Calculated properties

diamond cubic elemental silicon(111) surface, hydrogen-terminated film, 9.4 Å thick | DFT-PBE | CBM depth below vacuum: 3.72 eV
Heusler LiAg<sub>2</sub>Sn [No. 225] | PET-OMat-S (machine-learned potential) | formation enthalpy: -0.24 eV/atom
Zn<sub>2</sub>STe(11-20) surface [No. 160], film thickness 8.1 Å | revPBE | valence band maximum below the vacuum level: 5.39 eV
indium monobromide [No. 63] | HSE06@PBE | calculated energy gap: 1.47 eV [experimental value: band gap 2.13 eV (an indirect exciton gap, at 2 K, by wavelength-modulated absorption, on a single crystal)]
bcc gold(110) surface, film thickness 7.0 Å | AM05 | work function φ: 5.26 eV [experimental value: Au (fcc, Fm-3m): work function 5.2 eV (single crystal, (110) face)]
scandium indium nitride Sc<sub>3</sub>In<sub>2</sub>N<sub>5</sub> [No. 12], (110) facet, film thickness 9.1 Å | DFT-PBEsol | CBM depth below vacuum: 3.29 eV
PbSe [Cmcm], sheet, 4 layers | HSE06@PBE | CBM depth below vacuum: 3.41 eV [experimental value: PbSe (Fm-3m): electron affinity 4.2 eV]
GeSi3 [Imm2] | rev-vdW-DF2 | formation enthalpy: 0.03 eV/atom
NaBi<sub>4</sub>O<sub>6</sub>I [No. 191] | DFT-PBE | cell volume per atom: 26.9 Å^3/atom
OsZr [Pm-3m] | rev-vdW-DF2 | mean density of states in a window of roughly ±0.4 eV centred on E<sub>F</sub>: 0.233 states/eV per atom
SnSi5Ge6 [Cm] | mBJ | harmonic average of the effective mass of holes over crystal directions: 0.182 m_0
Ga<sub>2</sub>Al<sub>2</sub>GeO<sub>8</sub>(001) surface [No. 12], film thickness 15.2 Å | DFT-PBEsol | average nearest-neighbor distance: 1.827 Å | vertical distance between the film's topmost and bottommost nuclei: 14.62 Å | shortest interatomic contact: 1.743 Å
6H-germanium carbide [No. 186] | DFT-PBE | a-axis lattice constant: 3.262 Å | lattice parameter c: 16.00 Å
Zn<sub>2</sub>SeTe(11-20) surface [No. 156], film thickness 4.1 Å | DFT-PBE (remark: doubtful: it includes the strain energy of another functional's geometry) | surface energy σ: 0.16 J m⁻²
ZrSiO4 [I41/amd], (110) surface, 7.0 Å film | DFT-r2SCAN | calculated energy gap: 4.63 eV [experimental value: bulk ZrSiO4 (body-centred tetragonal, I41/amd): band gap 6.5 eV (approximate experimental value)]
SnSiGe2 [R3m] | DFT (LDA) (remark: doubtful) | mean density of states in a window of roughly ±0.2 eV centred on E<sub>F</sub>: 0.055 states/eV per atom
Sb<sub>3</sub>GaSe<sub>3</sub>STe<sub>2</sub> [No. 8] | vdW-DF-C09 | formation enthalpy: -0.30 eV/atom
Be<sub>3</sub>ZnSTeSe<sub>2</sub>(010) surface [No. 8], film thickness 7.6 Å | DFT-PBE | surface energy σ: 0.47 J m⁻²
palladium nickel iridium silicide Pd<sub>2</sub>Ni<sub>3</sub>Ir<sub>3</sub>Si<sub>8</sub> [No. 8] | DFT-PBEsol | cell volume per atom: 13.4 Å^3/atom
Si<sub>7</sub>Ge [No. 146] | Tersoff (force field) | cell volume per atom: 18.6 Å^3/atom
tellurite (tellurium(IV) oxide), freestanding sheet, layer count 1 | revPBE+D3(BJ) | CBM depth below vacuum: 3.27 eV
HfTiO4 [P21212], (010) surface, 7.6 Å film | DFT-PBE | calculated min. direct gap: 2.635 eV
Cu2Al3 [P-3m1], (0001) surface, 15.2 Å film | revPBE | work function φ: 4.21 eV
Sn<sub>2</sub>ZrGeSi<sub>4</sub>O<sub>16</sub> [No. 69] | rigid-ion Morse (force field) | maximum phonon frequency at Γ (simulation cell): 1040 cm^-1